La2Pt (space group R-3m) by HSE -> computed band gap 0.00 eV
BaAgCuBi₂ (space group P4/nmm, no. 129) by PET-MAD-S 1.6 (machine-learned potential) -> volume 27.2 Å³/atom
TaNi₄Al₃ (space group P4/mmm, no. 123) by PET-OMat-S (machine-learned potential) -> formation energy -0.54 eV/atom
Nb3W4Mo (space group P4/mmm) by PET-OMat-S (machine-learned potential) -> lowest optical phonon at the zone centre (negative if imaginary) 59.48 cm⁻¹
WMoN₂ (space group P6̄m2, no. 187), at the lattice parameters of NbMoN₂ by PET-OMat-S (machine-learned potential) (remark: doubtful: the result may have an error that comes from the set-up or the analysis) -> elastic constant C11 470.8 GPa, elastic constant C12 155.2 GPa, elastic constant C13 228.3 GPa, elastic constant C33 526.3 GPa
Sc2InAl2N5 (space group R3m), at 1.5 GPa by r²SCAN -> lattice constant a 3.081 Å, lattice constant c 37.81 Å, density 5.270 g/cm³, mean distance to the nearest neighbour 2.157 Å, mean distance from the Al site to its 6 nearest neighbours 2.107 Å
Sr3Ga2O6 (space group R-3c) by GGA-PBEsol -> mean electron effective mass 0.42 m_e
Mo3Co3Cu (space group R3m), at 16 GPa by GGA-PBEsol -> lattice constant a 2.587 Å, lattice constant c 43.60 Å, density 10.42 g/cm³, mean distance to the nearest neighbour 2.492 Å, shortest distance from Mo to its first shell of neighbours 2.497 Å, longest distance from Mo to its first shell of neighbours 2.878 Å
Ba₃ZrTi₂O₉ (space group Pmm2, no. 25), under biaxial strain of +3% in the (010) plane, other dimensions fixed by LDA (remark: doubtful) -> hole mass (harmonic mean over directions) 1.348 m_e
Sc2NaInSe4 (space group P2/m) by PET-MAD-S 1.6 (machine-learned potential) -> bulk modulus 41 GPa
FeCoNi₂B₄ (space group Pm, no. 6), -3% [100] uniaxial strain by r²SCAN -> density of states within about 0.2 eV of the Fermi level 0.369 states/eV per atom, energy relative to the unstrained cell 9.099 meV/atom, uniaxial stress, positive in tension -12.84 GPa
Ba₂SrScTi₂O₉ (space group P3̄m1, no. 164) by MACE-MPA-0 (machine-learned potential) -> formation energy -3.17 eV/atom
HfTiAl (space group P6₃/mmc, no. 194) by HSE -> density of states within about 0.2 eV of the Fermi level 0.727 states/eV per atom
K2NiF4-type dicalcium silicate, P = 8 GPa by r²SCAN -> volume 10.2 Å³/atom; vs measured: Ca2SiO4 (P21/c) at ambient pressure: volume 12.38 Å³/atom (diffraction)
ZrTi6Sn4 (space group R-3m), -1% biaxial strain in the (0001) plane by GGA-PBEsol -> volume 18.4 Å³/atom
Zr2Ti5C3N4 (space group R3m), -1.2% biaxial strain in the (0001) plane by AM05 -> density of states within about 0.4 eV of the Fermi level 0.311 states/eV per atom